Computed values

* SnSiGe2O8 (Imm2): DFT-PBEsol hole effective mass mh* harmonically averaged over directions 1.312 mₑ, Voigt–Reuss–Hill shear modulus 122.9 GPa, modulus of elasticity (Hill average) 312.8 GPa, frequency of the highest optical mode at Γ in the computed cell 849.1 1/cm, mixing energy relative to SiGeO4 and SnGeO4 in the I41md structure 37.85 meV per atom, polycrystalline Poisson's ratio ν (Hill average) 0.273
* Bi4Sb4S6Te5Se (Pm): PBE+D3(BJ) hole effective mass mh* harmonically averaged over directions 1.694 mₑ, mixing energy relative to Bi2Sb2S3Se3 and Bi2Sb2S3Te3 in the Cm structure 6.252 meV per atom
* MgCd2ZnSe4 (I-4): DFT-PBE hole effective mass mh* harmonically averaged over directions 0.247 mₑ
* PbBr2 (Pnma), 2D sheet, layer number N = 1: rev-vdW-DF2 (remark: doubtful) hole effective mass mh* harmonically averaged over directions 2.127 mₑ
* ordered In0.5Al1.5O3 (R3): DFT-PBE hole effective mass mh* harmonically averaged over directions 2.241 mₑ
* RbKSn8P6O24 (R3): DFT (r2SCAN) hole effective mass mh* harmonically averaged over directions 2.206 mₑ, mixing energy relative to KSn4P3O12 and RbSn4P3O12 in the R3c structure 0.117 meV per atom
* rhombohedral MoS2: SCAN hole effective mass mh* harmonically averaged over directions 0.663 mₑ; vs experiment: MoS2 (2H, P63/mmc): hole mass = 0.8 m_e (in the basal plane, 20 K, ARPES)
* Ge2SnSi3N8 (C2): DFT (LDA) (remark: doubtful) hole effective mass mh* harmonically averaged over directions 1.289 mₑ
* NaLiGe2Si2N6 (Cm): DFT (LDA) hole effective mass mh* harmonically averaged over directions 1.619 mₑ, mixing energy relative to NaGeSiN3 and LiGeSiN3 in the Cm structure 34.44 meV per atom
* BiAsSe2Te (R3m): DFT (LDA) hole effective mass mh* harmonically averaged over directions 0.164 mₑ
* W2SSe2Te (Cm), 2D sheet, layer number N = 1: DFT (LDA) hole effective mass mh* harmonically averaged over directions 0.496 mₑ
* BeCdHg2Zn4Se4Te4 (Fmm2): DFT-PBEsol (remark: doubtful) hole effective mass mh* harmonically averaged over directions 0.124 mₑ
* ordered Ge1.5Si1.5N4 (R-3m): revPBE hole effective mass mh* harmonically averaged over directions 0.840 mₑ
* HgSbAsO6 (P312): DFT-PBE hole effective mass mh* harmonically averaged over directions 1.010 mₑ, Voigt–Reuss–Hill shear modulus 30.78 GPa, modulus of elasticity (Hill average) 84.52 GPa, frequency of the highest optical mode at Γ in the computed cell 649.2 1/cm, mixing energy relative to HgAs2O6 and HgSb2O6 in the P-31m structure 13.30 meV per atom, polycrystalline Poisson's ratio ν (Hill average) 0.373
* WMo2S4Se2 (Cm): PBE+D3(BJ) hole effective mass mh* harmonically averaged over directions 0.736 mₑ
* PdAsP (Cc): DFT (LDA) (remark: doubtful) hole effective mass mh* harmonically averaged over directions 0.684 mₑ